{"formula": "KTlI2", "sg": "P-3m1", "xc": "GGA-PBEsol", "θD^el [K]": 104.3}
{"formula": "In3P2As", "sg": "I-4m2", "xc": "DFT-LDA", "θD^el [K]": 281.3}
{"formula": "cubic SnO2", "sg": "Pa-3", "xc": "PET-OMat-S+D3(BJ) (machine-learned potential)", "θD^el [K]": 551.0, "lab value": "SnO2 (rutile, P42/mnm): Debye temperature 563 K"}
{"formula": "Ca3VO4", "sg": "Pm-3m", "xc": "r2SCAN meta-GGA", "θD^el [K]": 680.7}
{"formula": "CuO", "sg": "Fm-3m", "xc": "GGA-PBE", "θD^el [K]": 357.6, "lab value": "CuO (C2/c): Debye temperature 390 K (calorimetric, low-temperature heat capacity)"}
{"formula": "SrSi2", "sg": "P-3m1", "xc": "GGA-PBE", "θD^el [K]": 364.0, "lab value": "SrSi2 (P4332): Debye temperature 380 K (polycrystal, from elastic constants, quoted from Hashimoto et al.)"}
{"formula": "Zr2CoAuSn2", "sg": "R3m", "xc": "GGA-PBEsol", "θD^el [K]": 325.3}
{"formula": "TiS2", "sg": "Pa-3", "xc": "DFT-LDA", "θD^el [K]": 406.4, "lab value": "TiS2 (P-3m1): Debye temperature 234 K (powder, calorimetric, from T^3 term, counting one atom per formula unit, low-temperature heat capacity)"}
{"formula": "Mg3FeTe4", "sg": "P-4m2", "xc": "PET-OMat-S (machine-learned potential)", "θD^el [K]": 189.8}
{"formula": "SiC3", "sg": "P-4m2", "xc": "GFN1-xTB (tight binding)", "θD^el [K]": 1349}
{"formula": "wurtzite SiGe", "xc": "GGA-PBEsol", "θD^el [K]": 449.4}
{"formula": "In3GaPSb3", "sg": "Amm2", "xc": "PET-MAD-S 1.6 (machine-learned potential)", "θD^el [K]": 220.5}
{"formula": "bct Sn", "sg": "I4/mmm", "xc": "DFT-LDA", "θD^el [K]": 157.1, "lab value": "Sn (white, I41/amd): Debye temperature 189 K"}
{"formula": "Ge11Sn", "sg": "Cm", "xc": "SevenNet-0 (machine-learned potential)", "θD^el [K]": 161.0}
{"formula": "cubic LiI", "xc": "GGA-PBE", "θD^el [K]": 198.4, "lab value": "Debye temperature 200.5 K (calorimetric, low-temperature heat capacity)"}
{"formula": "Sr2PbTiO6", "sg": "P4mm", "xc": "SevenNet-0 (machine-learned potential)", "remark": "doubtful: it relaxed to a cell whose proportions differ from the given one's by over 8%", "θD^el [K]": 323.9}
{"formula": "SnSiO4", "sg": "I4_1md", "xc": "GGA-PBEsol", "θD^el [K]": 598.9}
{"formula": "InAl2Sb3", "sg": "P3m1", "xc": "GGA-PBE", "θD^el [K]": 245.7}
{"formula": "YSc2InN4", "sg": "P4mm", "xc": "GGA-PBE", "θD^el [K]": 622.8}
{"formula": "In4PAs3", "sg": "Amm2", "xc": "GGA-PBEsol", "θD^el [K]": 246.8}
{"formula": "MgMnF4", "sg": "Cmmm", "xc": "GGA-PBE", "θD^el [K]": 458.9}
{"formula": "Ni3Au", "sg": "Pm-3m", "xc": "r2SCAN meta-GGA", "θD^el [K]": 344.7}
{"formula": "TiTaN2", "sg": "P-3m1", "xc": "GGA-PBE", "θD^el [K]": 664.9}
{"formula": "ZnGeN2", "sg": "R-3m", "xc": "GGA-PBE", "θD^el [K]": 534.4}
{"formula": "BaSnTi2O6", "sg": "Pmm2", "xc": "GGA-PBEsol", "θD^el [K]": 407.5}
{"formula": "Li2AgAl", "sg": "F-43m", "xc": "GGA-PBEsol", "θD^el [K]": 367.6}
{"formula": "B2SbAs", "sg": "P-4m2", "xc": "r2SCAN meta-GGA", "θD^el [K]": 566.8}
{"formula": "purple plague (AuAl2)", "sg": "Fm-3m", "xc": "GGA-PBEsol", "θD^el [K]": 297.3, "lab value": "Debye temperature 297 K (CaF2 type, calorimetric, from 1.4-4.2 K heat capacity, low-temperature calorimetry)"}
{"formula": "wurtzite BN", "xc": "DFT-LDA", "θD^el [K]": 1953, "lab value": "Debye temperature 1400 K (wurtzite, 300 K)"}
{"formula": "L12-ordered NiPd3", "xc": "GGA-PBE", "θD^el [K]": 313.1}
{"formula": "rock-salt AgBr", "sg": "Fm-3m", "case": "started as P21/m", "xc": "GGA-PBEsol", "θD^el [K]": 147.5, "lab value": "Debye temperature 150 K"}
{"formula": "GeTiO4", "sg": "Cmmm", "xc": "GGA-PBE", "θD^el [K]": 736.6}